According to DFT-HSE06, rhombohedral Nb8TaZr3 (R3m, No. 160) ((10-10)-plane biaxial strain: +1%) has a volume per atom of 19.6 Å³ per atom. According to DFT-HSE06, NbNi7 (P-6m2) has a volume per atom of 11.2 Å³ per atom. According to DFT-PBEsol, kesterite Cu2ZnSnSe4 (I-4) (-3% uniaxial strain along [100]) has a volume per atom of 22.6 Å³ per atom. As measured, unstrained Cu2ZnSnSe4 (I-42m) has a volume of 22.93 Å³/atom (diffraction). According to DFT-PBEsol, rhombohedral ordered In0.75Ga0.25P (R-3m, No. 166) (under 6 GPa) has a volume per atom of 18.2 Å³ per atom. At the DFT-PBEsol level, monoclinic ZnBe2PbSe4 (Pm, No. 6) shows a volume per atom of 21.8 Å³ per atom. At the rev-vdW-DF2 level, hexagonal tin ditelluride (P63mc, No. 186) shows a volume per atom of 31.4 Å³ per atom. According to MACE-MPA-0+D3(BJ) (machine-learned potential), ferroelectric orthorhombic hafnium oxide has a volume per atom of 11.1 Å³ per atom. Experiment gives HfO2 (P21/c) a volume of 11.53 Å³/atom (diffraction). According to r2SCANh, rhombohedral PdRaCl6 (R-3m, No. 166) has a volume per atom of 26.4 Å³ per atom. At the SevenNet-l3i5 (machine-learned potential) level, monoclinic Ti2HfSe6 (C2/m, No. 12) shows a volume per atom of 24.4 Å³ per atom. At the TM level, cubic Au2MnMg (Fm-3m, No. 225) shows a volume per atom of 16.4 Å³ per atom. According to DFT-PBEsol, tetragonal HfAl2ZnN4 (I-42m, No. 121) has a volume per atom of 11.8 Å³ per atom. According to DFT-PBEsol, orthorhombic ordered LaPtSi0.5Ge1.5 (Amm2, No. 38) has a volume per atom of 20.3 Å³ per atom.